Calculated properties

Nb2Mo3(100) surface (space group C2/m), 19.6 Å film by GGA-PBE → average nearest-neighbor distance 2.688 Å, distance between the top and bottom atomic planes of the slab 17.94 Å, minimum nearest-neighbour distance 2.542 Å
TiNbB4 (space group Immm) by GGA-PBE → volume per atom 9 A^3/atom
InGa3As2Sb2 (space group Fmm2) by r²SCAN (remark: doubtful: so small a gap may close between the k-points) → computed E_gap 0.1 eV
sodium chloride (NaCl), neutral Cl vacancy (V_Cl), 54-atom cell by GGA-PBEsol → total spin magnetic moment of the cell 1.001 Bohr magnetons, largest local spin magnetic moment μ_spin 0.012 Bohr magnetons
W2Ag (space group P-3m1) by EAM (force field) → volume per atom 17 A^3/atom
BiSbSeTe2 (space group Pm) by PET-OMAD-S+D3(BJ) (machine-learned potential) → modulus of rigidity (Hill average) 20.35 GPa, Hill-averaged Young's modulus 52.89 GPa, Poisson's ratio (Voigt–Reuss–Hill average) 0.300
Ca4AlBi (space group P4mm), Y dopant on a Ca site (Y_Ca) (5-fold site), 1 in 16 by LAK (remark: doubtful: it includes the strain energy of another functional's geometry) → substitutional energy 0.5 eV
lithium zinc phosphide (LiZnP) (space group F-43m), neutral antisite P on the Zn sublattice (P_Zn), 24-atom cell by rSCAN (remark: doubtful) → total spin magnetic moment of the cell 0.333 Bohr magnetons, largest local spin magnetic moment μ_spin 0.044 Bohr magnetons
In4GaAs2Sb3 (space group R3m), (11-20) surface, 4.5 Å film by revPBE+D3(BJ) → computed E_gap 1.3 eV
WMo2C3 (space group P-6m2) by r²SCAN → formation energy from the elements -0.2 eV per atom
NbVO5(010) surface (space group Cm), 3.7 Å film by r²SCAN → average nearest-neighbor distance 1.736 Å, distance between the top and bottom atomic planes of the slab 2.764 Å, minimum nearest-neighbour distance 1.600 Å
MnFe2Ni5 (space group Cmmm) by SevenNet-l3i5 (machine-learned potential) → formation energy from the elements -0.1 eV per atom
Pt4Se3STe4, two-dimensional structure by HSE06@PBE (remark: doubtful) → ionisation energy 5.9 eV
CdSbS2Br (space group C2/m), Se dopant on a Br site (Se_Br), 25% Se by r²SCAN+D3(BJ) → computed maximum bandgap in the neighbourhood of the Fermi energy 1.077 eV, computed HOMO-LUMO gap 0.558 eV
24R-silicon carbide, Al dopant on a Si site (Al_Si) (site 8 of 8), 12.5% Al by SCAN → computed maximum bandgap in the neighbourhood of the Fermi energy 1.310 eV, computed HOMO-LUMO gap 0.000 eV [experimental value: undoped SiC (24-layer polytype, R3m): band gap = 2.73 eV (optical)]
rutile-type vanadium(II) fluoride, under +0.5% of biaxial strain in the (001) plane by GGA-PBE → largest local spin magnetic moment μ_spin 3.081 Bohr magnetons
tungsten disulfide (WS2) (space group P63/mmc), neutral Li interstitial defect (Li_i), 24-atom cell by PBE+D3(BJ) → maximum atomic displacement in the host lattice 0.941 Å
Pb2SSe (space group R-3m), (11-20) surface, 4.3 Å film by rev-vdW-DF2 → ionisation energy 4.8 eV
niobium phosphide (NbP) (space group I41md), Se dopant on a P site (Se_P), 25% Se by DFT-LDA → computed HOMO-LUMO gap 0.000 eV
SnSiC2 (space group P3m1), neutral Sn vacancy (V_Sn) (site 3 of 3), 36-atom cell, from the pure elements by PBEsol+D3(BJ) (remark: doubtful: it includes the strain energy of another functional's geometry) → formation enthalpy 6.4 eV
wolframite-type manganese molybdate (space group P2/c) by r²SCAN (remark: not the ground state) → computed maximum bandgap in the neighbourhood of the Fermi energy 0.401 eV, computed HOMO-LUMO gap 0.401 eV
Li2MgMn3O8 (space group R-3m), neutral Li vacancy (V_Li), 28-atom cell by vdW-DF → total spin magnetic moment of the cell 17 Bohr magnetons, largest local spin magnetic moment μ_spin 2.748 Bohr magnetons
Sn2GeSeTe2 (space group P3m1) by GGA-PBEsol → volume per atom 28 A^3/atom
CdBiO2Cl (space group P21/m), two-dimensional structure, 2 layers by HSE06@PBE → computed minimum direct energy gap 4.102 eV